First-principles data

Within HSE06@PBE, Na2GeO3 (space group Cmc21) is found to have a calculated smallest direct gap of 5.078 eV. Within HSE06, B1 barium telluride (uniaxial strain ∥ [001]: +2.4%) is found to have a calculated smallest direct gap of 2.552 eV. 4H-gallium selenide was studied in PBE+D3(BJ), where its calculated smallest direct gap equals 0.811 eV. In experiments on GaSe (P63mc), the band gap is 3.5 eV (film, 1 layer, 77 K, scanning tunnelling spectroscopy). InAlP2 (space group P-4m2) was studied in HSE06, where its calculated smallest direct gap equals 2.382 eV. As measured, Al0.5In0.5P (alloy, F-43m) has a smallest direct gap of 2.61 eV (film, 6e+17 carriers per cm³, p-type cladding layer in laser structure, photoreflectance).